When a two-dimensional (2D) nanosheet of rhombohedral GeSb2Se2Te2 [No. 160] (1 layer) is calculated with optB88-vdW (remark: doubtful: the gap is so narrow that the bands may be crossed or inverted), the calculated smallest direct gap is 0.346 eV.

When an alpha-CdSO4(100) slab (13.1 Å film) is calculated with HSE06@PBE, the calculated smallest direct gap is 4.946 eV.

When ScTlS2 [P63/mmc] is calculated with r2SCAN, the calculated smallest direct gap is 1.984 eV.

We ran PBE0+D3(BJ) on a two-dimensional (2D) nanosheet of monoclinic HfZrS4 [No. 10] (3 layers) and found that its calculated smallest direct gap is 2.488 eV.

When a sheet of Sn2S3Se [Pmc21] (2 layers) is calculated with rSCAN, the calculated smallest direct gap is 1.318 eV.

When monoclinic Mg5Zn2O7 [No. 12] is calculated with PBE, the calculated smallest direct gap is 3.416 eV.

When an orthorhombic Mg4ZnO5(010) slab [No. 71] (8.4 Å film) is calculated with HSE06@PBE, the calculated smallest direct gap is 4.487 eV.

We ran LDA on a rhombohedral TlYS2(11-20) slab [No. 166] (7.9 Å film) and found that its calculated smallest direct gap is 2.081 eV.

When tetragonal CdZn4Se5 [No. 119] is calculated with PBEsol, the calculated smallest direct gap is 0.985 eV. In experiments on Cd0.2Zn0.8Se (alloy, zincblende, F-43m), the band gap is 2.37 eV (film, 300 K, spectroscopic ellipsometry).

When a rhombohedral PbCdSe2(11-20) slab [No. 166] (8.3 Å film) is calculated with RPBE, the calculated smallest direct gap is 1.540 eV.

When the (11-20) surface of ScAlN2 [P-6m2] (3.5 Å film) is calculated with LDA, the calculated smallest direct gap is 1.184 eV.

When an alpha-Al2O3(0001) slab [No. 167] (8.8 Å film) is calculated with HSE06@PBE, the calculated smallest direct gap is 6.380 eV. In experiments on bulk Al2O3 (corundum (alpha), R-3c), the optical gap is 8.8 eV (300 K, optical spectroscopy).

We ran HSE06@PBE on an orthorhombic SiGeO4(100) slab [No. 65] (6.1 Å film) and found that its calculated smallest direct gap is 4.912 eV.

When a two-dimensional (2D) nanosheet of orthorhombic In2ClBr [No. 38] (1 layer) is calculated with HSE06@PBE, the calculated smallest direct gap is 3.114 eV.

When a two-dimensional (2D) nanosheet of monoclinic Sn4Se5S3 [No. 8] (1 layer) is calculated with HSE06@PBE, the calculated smallest direct gap is 1.492 eV.

When a trigonal Ga2AlN3(11-20) slab [No. 156] (9.5 Å film) is calculated with optB86b-vdW, the calculated smallest direct gap is 1.905 eV. In experiments on Ga2AlN3 (alloy, P63mc), the band gap is 4.09 eV (film, photoluminescence peak).

When a trigonal SrCeO3(11-20) slab [No. 156] (5.8 Å film) is calculated with HSE06, the calculated smallest direct gap is 3.626 eV.

We ran HSE06@PBE on the (010) surface of M-type LuTaO4 [C2/c] (16.3 Å film) and found that its calculated smallest direct gap is 5.499 eV.

We ran HSE06@PBE on a monoclinic Al5PAs4(010) slab [No. 8] (4.0 Å film) and found that its calculated smallest direct gap is 2.869 eV.

When a trigonal MgZnTe2(11-20) slab [No. 156] (4.4 Å film) is calculated with HSE06@PBE, the calculated smallest direct gap is 3.614 eV.

When a wurtzite GaAs(10-10) slab [No. 186] (10.6 Å film) is calculated with HSE06@PBE, the calculated smallest direct gap is 1.419 eV. Measurements on bulk GaAs (cubic, F-43m) find a band gap of 1.42 eV (direct).

We ran HSE06 on trigonal InAlPAs [No. 156] and found that its calculated smallest direct gap is 2.093 eV.

We ran PBE on a tetragonal Sc3GaN4(100) slab [No. 139] (11.2 Å film) and found that its calculated smallest direct gap is 0.909 eV.

When a c-Si(111) slab (9.4 Å film, hydrogen-capped) is calculated with HSE06@PBE, the calculated smallest direct gap is 2.550 eV. Measurements on bulk Si (diamond, Fd-3m) find a smallest direct gap of 3.4 eV (approximate).

When a trigonal InGaSb2(11-20) slab [No. 156] (8.9 Å film) is calculated with PBE, the calculated smallest direct gap is 1.145 eV. As measured, bulk Ga0.5In0.5Sb (alloy, F-43m) has a band gap of 0.34 eV.

When a tetragonal Pb2TeS(110) slab [No. 123] (12.6 Å film) is calculated with LDA, the calculated smallest direct gap is 0.479 eV.

We ran PBE0@PBE on monoclinic Al2Si2O7 [No. 15] and found that its calculated smallest direct gap is 7.960 eV.

When a two-dimensional (2D) nanosheet of monoclinic BiSbS3 [No. 8] (2 layers) is calculated with PBE+D3, the calculated smallest direct gap is 0.791 eV.

We ran PBE0@PBE on a film with its surfaces parallel to the (0001) planes of Ge3N4 (about 8 Å thick, with As for the outermost N) and found that its calculated smallest direct gap is 2.766 eV.

When an orthorhombic K2Au2GeSe4(010) slab [No. 70] (14.0 Å film) is calculated with HSE06@PBE, the calculated smallest direct gap is 2.225 eV.

We ran PBEsol+D3(BJ) on an orthorhombic Zn5S3SeTe(100) slab [No. 44] (8.0 Å film) and found that its calculated smallest direct gap is 1.648 eV.

We ran HSE06 on a two-dimensional (2D) nanosheet of monoclinic WMo2S6 [No. 8] (2 layers) and found that its calculated smallest direct gap is 1.715 eV.